Al3 Pt2 Sr2(100) surface (C2/m, no. 12), 9.7-Å-thick slab / r²SCAN / surface formation energy: 1.06 J/m2
C15 NbCo2, Si_Co, 1 out of 16 / r²SCAN / unit-cell edge length a: 6.684 Å / mean dopant-site bond length (CN = 6): 2.346 Å / volumetric strain based on volume per atom: 0.416 %
Cu1 Ni9 Si2 (P4/mmm, no. 123), V_Ni^× (site 4 of 4), 48-atom supercell, elemental reference states / GGA-PBEsol / E_f: 1.55 eV
Ca2 Pt3 Ru1 Si4 (P-4m2, no. 115), V_Pt^× (5-fold site), 30-atom supercell, elemental reference states / PET-OMAD-S (machine-learned potential) / E_f: 2.87 eV
Au2 Ga2 Y1 (I4/mmm, no. 139), Al_Ga, 1 out of 10 / r2SCAN+D3(BJ)+SOC / electronic density of states near the Fermi level (within about 0.4 eV): 0.444 states/eV per atom
Al2 As1 Ga1 P2 (I-4m2, no. 119), Pb_Al, dopant: Pb, 5.56% / r²SCAN / unit-cell edge length a: 3.933 Å / length of lattice vector c: 16.71 Å / mean dopant-site bond length (CN = 4): 2.676 Å / volumetric strain based on volume per atom: 1.561 %
Ag2 Au5 Cu1(100) surface (I4/mmm, no. 139), 8.0-Å-thick slab / r²SCAN / work function: 4.67 eV
Al1 Ga3 Pt2 Sc2(010) surface (Cm, no. 8), 4.2-Å-thick slab / r2SCAN+SOC / work function: 4.35 eV
Fe1 Sn1 (Cmmm, no. 65) / GGA-PBEsol / mean atomic volume: 17.1 Å³/atom; vs expt.: Fe1 Sn1 (P6/mmm): volume 18.15 Å³/atom (diffraction)
Cu7 P1 (Fm-3m, no. 225), H_i^×, in the copper-rich limit, using a cell of 32 atoms / GGA-PBEsol / E_f: 0.48 eV
Al1 Ir7 (Fm-3m, no. 225), Zn_Al, 1 out of 4 / r²SCAN / energy of substitution: 1.48 eV
Cd5 Hg1 Te6(100) surface (C2, no. 5), 20.7-Å-thick slab / WC (remark: doubtful: it includes the strain energy of another functional's geometry) / surface formation energy: 0.32 J/m2
BaH2TeO2F4 (Pmn21), (100) surface, 12.3 Å film / HSE / theoretical energy band gap: 6.35 eV; vs expt.: bulk BaH2TeO2F4 (Pmn21): optical gap 5.9 eV
Hf2 N1 Pt1 V1 (P4/mmm, no. 123) / TM / electronic density of states near the Fermi level (within about 0.4 eV): 0.715 states/eV per atom
Ag1 Au4 (I4/mmm, no. 139), In_Ag, 1 out of 5 / r²SCAN / mean dopant-site bond length (CN = 12): 2.929 Å / volumetric strain based on volume per atom: 0.911 %
Ge4 Ni1 Pt4 Ru1 (Amm2, no. 38), V_Ge^× (next to 6 Pt and 1 Ru), 30-atom supercell, elemental reference states / rVV10 (remark: doubtful: it includes the strain energy of another functional's geometry) / E_f: 1.45 eV